Simulation summary

Within an estimate of Ce³⁺'s light (PBEsol ΔSCF and a learned potential's force constants), LaY(BO3)2 (Pmn21) is found to have an estimated Stokes shift of Ce³⁺ of 0.21 eV and an estimated width of each of Ce³⁺'s two emission bands at 300 K of 186 meV.